DFT results

Q: What does a hybrid's calculation of manganese's light (HSE06 ΔSCF on r2SCAN+U's structure, scaled to measurement) give for F2Ga2Mg6O18Sb2Zn5 (space group I-4) (ion: Mn2+)?
A: The emission energy Eem of Mn²⁺ is 2.54 eV.